Calculations on NiV₂Te₂O₁₀ (space group P1̄, #2) with hybrid DFT (HSE06) (remark: without scattering by spins) yield a lattice thermal conductivity κa at 300 K (Boltzmann transport, HSE06 hybrid functional) of 1.87 W m⁻¹ K⁻¹, a lattice thermal conductivity along the b axis at 300 K from the Boltzmann transport equation with HSE06 of 3.05 W m⁻¹ K⁻¹, a κL along c at 300 K (HSE06, phonon BTE) of 2.87 W m⁻¹ K⁻¹, a direction-averaged LTC in the isotopically pure limit at 300 K (phonon BTE at the HSE06 level) of 2.62 W m⁻¹ K⁻¹ and a phonon thermal conductivity in the direction of highest conductivity at 300 K from HSE06 Boltzmann transport calculations of 3.11 W m⁻¹ K⁻¹. Calculations on Sr₃MgGeN₄ (space group Pnna, #52) with hybrid DFT (HSE06) yield an atomic volume of 16.3 Å^3/atom. Experiment gives it a volume of 16.37 Å³/atom (diffraction). With r²SCAN+U, we obtain for C-type iron(III) metaphosphate (130) (remark: may be polar) a surface energy γ of 1.04 J/m2. Calculations on TiGaAl₂ (space group P4/mmm, #123) (spin-orbit: if heavy) with DFT (r2SCAN) yield an electrical resistivity of a square nanowire 8 nm wide at 300 K (r2SCAN, with any SOC correction) of 25.3 μΩ·cm. With an optimally tuned hybrid (PBE-based, with a spin-orbit correction), we obtain for (CH₃NH₃)₂HgCl₄ (space group Cmce, #64) a theoretical difference between the minimum direct gap and the fundamental gap with the optimally tuned hybrid functional of 0.00 eV. Calculations on LuGaO₃ (space group P6₃cm, #185) with PBE0 yield an electronic contribution to the dielectric constant of 3.72, a frequency of the lowest-lying optic mode at the zone centre of 77 1/cm and an ω_max(Γ) with LO–TO splitting of 728 1/cm. With DFT (r2SCAN), we obtain for β-Mn-type Mo₃Al₂C (321) a surface energy γ of 2.35 J/m2. With time-dependent LDA, we obtain for vacancy-ordered double perovskite cesium hexachlorotechnetate (space group Fm3̄m, #225) a TDDFT principal electron energy-loss peak position of 22.9 eV. With hybrid DFT (HSE06), we obtain for Sn₂As₂Te₅ (space group Cm, #8) a theoretical Eg of 0.36 eV. Calculations on Ba₂Nb₅O₉ (space group P4/mmm, #123) with Meep, on r²SCAN yield an ER of the wire-grid polarizer (WGP) at 365 nm of 12.1 dB and a wire-grid transmittance T at λ = 365 nm of 66 %. Calculations on AuTa₃O₈ (space group Ibam, #72) with DFT (r2SCAN) yield an E_f of -2.58 eV/atom. With r²SCAN+rVV10, we obtain for Cu₂ScTe₃ (201̄) (space group C2/m, #12) a vacuum work function of 5.12 eV. With DFT (r2SCAN), we obtain for TbNb₂Fe₉ (space group R3̄m, #166) (remark: 4f moments left out) a net spin moment of 1.52 Bohr magnetons per atom. Calculations on P2Se5 (space group P21/c) with r²SCAN+rVV10 yield a bulk elastic modulus of 14 GPa. With DFT (r2SCAN), we obtain for Pt₄Au₅ (space group I4/mmm, #139) a ratio of the second-largest to the largest principal plasma energy of 0.89, a fraction of incident solar radiation absorbed by a flat surface of 30 %, a localized surface plasmon resonance quality factor −ε1/ε2 at 1550 nm of 1.08, an optical reflectance for 1550 nm light of 84 % and a ΔR between polarizations at 1550 nm of 3 points. Calculations on PrPd₂Sn₄ (space group Pnma, #62) with r²SCAN+rVV10 (remark: 4f moments left out) yield a net spin moment of 0.00 Bohr magnetons per atom.